DFT results

Crystal; Symmetry; System; Functional; Remark; Result; experiment
h-BN; P63/mmc; -3% biaxial strain in the (0001) plane; r²SCAN+rVV10; -; "a 2.426 Å; c 6.487 Å; ρ_calc 2.492 g/cm3; mean nearest-neighbour distance 1.401 Å; minimum first-shell distance around B 1.401 Å; longest B–X distance (X = first-shell neighbor) 1.401 Å"; "unstrained BN (hexagonal, graphite-like, P63/mmc): a = 2.504, c = 6.674 Å; unstrained BN (layered, graphite-like, P63/mmc): density 2.25 g/cm³"
NiOF3; C2/m; -0.8% uniaxial strain along [010]; r²SCAN+rVV10; -; "a 11.82 Å; lattice constant b 2.976 Å; c 7.110 Å; ρ_calc 3.621 g/cm3; mean nearest-neighbour distance 1.722 Å; minimum first-shell distance around F 1.764 Å"; -
SnHfCa3O7; I4mm, no. 107; -; DFT (r2SCAN); -; "a 4.047 Å; c 19.97 Å; ρ_calc 5.376 g/cm3; mean nearest-neighbour distance 2.115 Å"; -
Ni4Pt2FeMn; Pmm2, no. 25; -1.6% isotropic strain within the (001) plane; DFT-PBEsol; -; "a 3.565 Å; lattice constant b 3.608 Å; c 7.406 Å; ρ_calc 12.82 g/cm3; mean nearest-neighbour distance 2.513 Å; minimum first-shell distance around Ni 2.487 Å"; -
CoPt2Ni3Si6; P4mm; +1% uniaxial strain along [110]; DFT (r2SCAN); -; "a 3.261 Å; c 14.20 Å; ρ_calc 8.730 g/cm3; mean nearest-neighbour distance 2.317 Å; minimum first-shell distance around Co 2.218 Å; longest Co–X distance (X = first-shell neighbor) 2.458 Å"; -
AgPd3Sc2; P4mm, no. 99; +2% isotropic strain within the (001) plane; DFT (r2SCAN); -; "a 3.485 Å; c 8.715 Å; ρ_calc 8.112 g/cm3; mean nearest-neighbour distance 2.807 Å; minimum first-shell distance around Pd 2.761 Å; longest Pd–X distance (X = first-shell neighbor) 3.485 Å"; -
Y3O; R-3c, no. 167; -; DFT (r2SCAN); -; "a 6.199 Å; c 16.84 Å; ρ_calc 5.028 g/cm3; mean nearest-neighbour distance 2.450 Å"; -
TlSe-type GaInSe2; -; +3.6% isotropic strain within the (001) plane; DFT (r2SCAN); -; "a 8.413 Å; c 6.251 Å; ρ_calc 5.141 g/cm3; mean nearest-neighbour distance 2.608 Å; minimum first-shell distance around Ga 2.435 Å; longest Ga–X distance (X = first-shell neighbor) 2.435 Å"; unstrained GaInSe2 (I4/mcm): a = 8.051, c = 6.317 Å (X-ray diffraction)
Ta3NbSn2O12; P1; -; DFT-PBEsol; -; "a 4.861 Å; lattice constant b 5.551 Å; c 8.937 Å; ρ_calc 7.623 g/cm3; mean nearest-neighbour distance 1.930 Å"; -
MoSi2-type AlCr2; -; -; DFT (r2SCAN); -; "a 2.929 Å; c 8.636 Å; ρ_calc 5.870 g/cm3; mean nearest-neighbour distance 2.443 Å; minimum first-shell distance around Cr 2.356 Å; longest Cr–X distance (X = first-shell neighbor) 2.356 Å"; a = 3, c = 8.65 Å (tetragonal MoSi2 type, 298 K, powder neutron diffraction), density 5.633 g/cm³ (X-ray)
PbSnBe2Sb4; I-4, no. 82; -; DFT (r2SCAN); -; "a 6.120 Å; c 12.31 Å; ρ_calc 5.984 g/cm3; mean nearest-neighbour distance 2.568 Å"; -
MoTa4Se10; Cm, no. 8; -; r²SCAN+D3(BJ); -; "a 18.89 Å; lattice constant b 3.419 Å; c 10.19 Å; ρ_calc 8.200 g/cm3; mean nearest-neighbour distance 2.566 Å; interaxial angle β in the conventional cell 97.86 deg"; -
V2MnTe4; Cm, no. 8; -; DFT-PBEsol; doubtful; a 13.88 Å; -
Au5Zn4Ge; P4/mmm; at 16 GPa; DFT-PBEsol; -; "a 3.048 Å; c 15.49 Å; ρ_calc 15.21 g/cm3; mean nearest-neighbour distance 2.641 Å; minimum first-shell distance around Au 2.623 Å; longest Au–X distance (X = first-shell neighbor) 3.048 Å"; -
Mo4Nb5; P-3m1, no. 164; -; DFT (r2SCAN); -; "a 4.556 Å; c 8.414 Å; ρ_calc 9.314 g/cm3; mean nearest-neighbour distance 2.748 Å"; -
strontium superoxide; C2/c, no. 15; -; DFT (r2SCAN); -; "a 4.906 Å; lattice constant b 7.957 Å; c 6.362 Å; ρ_calc 4.063 g/cm3; mean nearest-neighbour distance 1.585 Å; interaxial angle β in the conventional cell 93.52 deg"; -